Calculated properties

Crystal	Symmetry	Method	Volume per atom [Å³/atom]	experimental value
orthorhombic barium monotelluride	Cmcm, no. 63	r²SCAN+rVV10	40.1	BaTe (Fm-3m): volume = 42.62 Å³/atom (diffraction)
orthorhombic tricalcium diarsenide	Pbcn, no. 60	r²SCAN	30.0	-
triclinic Ti$_{3}$H$_{5}$Se$_{8}$	P$\bar{1}$, no. 2	r²SCAN+D4	20.0	-
rhombohedral Cs$_{2}$Ta$_{3}$ReO$_{12}$	R3m, no. 160	HSE06	15.8	-
tetragonal KCuBeCl$_{4}$	I$\bar{4}$, no. 82	r²SCAN	24.2	-
trigonal Li$_{2}$CoAl$_{2}$Si	P$\bar{3}$m1, no. 164	r²SCAN	12.3	-
monoclinic SnOF$_{2}$	C2/c, no. 15	r²SCAN+rVV10	13.1	-
rhombohedral Ag$_{6}$AsI$_{3}$	R$\bar{3}$c, no. 167	r²SCAN+D4	27.9	-
Ca2ScTaO6	R3	r²SCAN	12.4	-
rhombohedral NbSeBr	R3m, no. 160	HSE06+D3	20.7	-
orthorhombic RbAlCl$_{4}$	Fddd, no. 70	r²SCAN+rVV10	31.8	-
BSeBr	Cc	r²SCAN+rVV10	25.3	-
RaZn2	P6/mmm	r²SCAN	30.1	-
tetragonal Li$_{2}$CdGeTe$_{4}$	I$\bar{4}$, no. 82	r²SCAN+rVV10	31.1	-
tetragonal Pd$_{5}$Hg$_{4}$Sb	P4/mmm, no. 123	PBEsol	17.3	-
monoclinic Mg$_{2}$TaN$_{3}$	C2/c, no. 15	r²SCAN	12.2	-
trigonal Mg$_{3}$Pd$_{3}$GeSb$_{2}$	P3m1, no. 156	r²SCAN	20.0	-
Li2BaGe	Pmmn	r²SCAN	25.1	-
BiCl3	Pnma	r²SCAN+D4	26.6	BiCl3 (Pna21): volume = 27.58 Å³/atom (diffraction)
LiAlSi2O6	P43	r²SCAN	13.1	LiAlSi2O6 (C2/c): volume = 9.76 Å³/atom (298 K, diffraction)
tetragonal CrTeCl	I4$_{1}$md, no. 109	r²SCAN+rVV10	24.7	-
rhombohedral MgHfAs$_{2}$	R$\bar{3}$m, no. 166	r²SCAN	20.5	-
tetragonal beryllium arsenide	P4$_{2}$/nmc, no. 137	r²SCAN	14.8	-
tetragonal Mg$_{2}$PdIn$_{2}$	P4/mmm, no. 123	r²SCAN+rVV10	20.1	-
orthorhombic Na$_{5}$AsS$_{4}$F$_{2}$	Amm2, no. 38	r²SCAN	20.4	-
rhombohedral Pd$_{3}$TlBiS$_{2}$	R$\bar{3}$m, no. 166	r²SCAN	20.8	-
cubic zirconium trihydride	Fm$\bar{3}$m, no. 225	r²SCAN	7.0	-
W2MoMnB4	Pmm2	r²SCAN	9.9	-
tetragonal zinc carbodiimide	I$\bar{4}$m2, no. 119	HSE06	13.3	ZnCN2 (I-42d): volume = 13.16 Å³/atom (293 K, diffraction)
trigonal MgBe$_{2}$As$_{2}$	P$\bar{3}$m1, no. 164	r²SCAN	15.9	-
rhombohedral antimony(III) oxide fluoride	R3, no. 146	PBE+D3	19.8	SbOF (Pnma): volume = 16.62 Å³/atom (diffraction)
Li5La2Y	P4/mmm	r²SCAN	27.3	-